Simulation summary

B$_{4}$P$_{2}$AsSb (Pmm2) by DFT-r2SCAN => average volume per atom 13.6 A^3/atom
α-quartz silicon(IV) oxide (P3$_{2}$21) by PBE0@PBE => theoretical minimum direct band gap 8.744 eV; vs experimental value: SiO2 (P42/mnm): optical gap = 8.75 eV (single crystal, 290 K, optical absorption threshold)
1T-titanium(IV) telluride (P-3m1), at 1 GPa by PBE+D3(BJ) => density of states within about 0.2 eV of the Fermi energy 0.470 states/eV per atom, mean Fermi velocity ⟨v$_{F}$⟩ 4.719 10⁵ m/s, directionally averaged bare plasma frequency 3.594 eV, ω$_{p}$ (basal plane) 4.072 eV, Drude plasma energy ħω_p along the c axis 2.365 eV, (ρλ)_avg over directions 19.52 10⁻¹⁶ Ω m²
W$_{2}$MoReSe$_{8}$ (P3m1), -0.75% equibiaxial strain in (10-10) by PBE+D3(BJ) => density of states within about 0.4 eV of the Fermi energy 0.252 states/eV per atom, maximum local spin moment 0.004 Bohr magnetons, elastic strain energy 1.105 meV atom⁻¹, average in-plane stress (tensile positive) -1.029 GPa
B$_{4}$Al$_{2}$P$_{5}$As (Pmm2) by PET-MAD-S 1.6 (machine-learned potential) (remark: without LO-TO splitting) => top zone-centre optical mode 755 cm⁻¹
Ti$_{4}$CrAlN$_{2}$ (P-6m2), uniaxially strained by +1% along [0001] by MACE-MPA-0 (machine-learned potential) => average volume per atom 12.9 A^3/atom
cubic CaRuO3 (Pm-3m), on the lattice of SrRuO3 by PBE+rVV10L => density of states within about 0.2 eV of the Fermi energy 0.398 states/eV per atom, spin polarization near the Fermi level -9.21 %, maximum local spin moment 1.386 Bohr magnetons
Fe$_{9}$Ni$_{3}$C$_{5}$ (P-62m) by DFT-PBE => magnetization M 0.88 Bohr magnetons per atom
rhodium monogermanide (RhGe) (Pm-3m) by DFT-PBE => average volume per atom 14.6 A^3/atom; vs experimental value: RhGe (Pnma): volume = 15.01 Å³/atom (diffraction)
Sc$_{2}$InGaSe$_{6}$ (R3), (0001) plane strained biaxially by +3%, remaining dimensions unchanged by DFT-r2SCAN => average nearest-neighbor distance 2.655 Å, minimum first-shell distance around In 2.707 Å, maximum first-shell In–neighbour separation r$_{max}$ 2.987 Å
Cu6MnO8 (R-3m) by PW91 => density of states within about 0.4 eV of the Fermi energy 0.506 states/eV per atom, spin polarization near the Fermi level 6.36 %, maximum local spin moment 2.565 Bohr magnetons
zinc-blende GeC (F-43m), +1% biaxial strain in the (001) plane by PBE0@PBE => theoretical energy band gap 2.82 eV